| Crystal | Space group | Case | Method | Remark | Result | experimental value |
|---|---|---|---|---|---|---|
| Co2MoVSi2 | No. 115 | at 4.5 GPa | GGA-PBEsol | doubtful | DOS near E_F (about ±0.2 eV) 0.939 states/eV per atom | - |
| bcc Fe | No. 229 | uniaxially strained by +2.4% along [001], zero transverse strain | GGA-PBEsol | - | DOS near E_F (about ±0.2 eV) 0.965 states/eV per atom; mean magnitude of the group velocity on the Fermi surface 4.044 10⁵ m/s; DOS spin polarization near E_F 45.50 %; largest single-site spin moment (m_max) 2.114 μB | unstrained Fe (Im-3m): ordered moment = 2.2 μB (for Fe, neutron scattering) |
| BiGaAg3Ni3 | No. 25 | at 10 GPa | TPSS | - | DOS near E_F (about ±0.2 eV) 0.558 states/eV per atom | - |
| Ti2TaRu3 | P4/mmm | - | GGA-PBE | doubtful | DOS near E_F (about ±0.2 eV) 0.577 states/eV per atom | - |
| CuW | No. 123 | -1% (001) biaxial strain | r²SCAN | - | DOS near E_F (about ±0.2 eV) 0.723 states/eV per atom; mean magnitude of the group velocity on the Fermi surface 5.261 10⁵ m/s | - |
| ZrNb3Mo2C3 | P3m1 | - | LDA | - | DOS near E_F (about ±0.2 eV) 0.501 states/eV per atom | - |
| Fe2CoPd | P4/mmm | - | revTPSS | - | DOS near E_F (about ±0.2 eV) 0.594 states/eV per atom; mean magnitude of the group velocity on the Fermi surface 3.812 10⁵ m/s; DOS spin polarization near E_F -51.46 %; largest single-site spin moment (m_max) 2.933 μB | - |
| NbP | P-6m2 | - | SCAN | - | DOS near E_F (about ±0.2 eV) 0.222 states/eV per atom | - |
| LaRhSi3 | I4mm | - | WC | - | DOS near E_F (about ±0.2 eV) 0.357 states/eV per atom | - |
| Zn3Au | No. 221 | lattice parameters set to AuCu3 values | rSCAN | doubtful | DOS near E_F (about ±0.2 eV) 0.197 states/eV per atom | - |
| Zn3Sb2 | No. 224 | - | rVV10 | doubtful | DOS near E_F (about ±0.2 eV) 0.256 states/eV per atom | - |
| TcO2 | No. 136 | - | GGA-PBEsol | - | DOS near E_F (about ±0.2 eV) 0.605 states/eV per atom | - |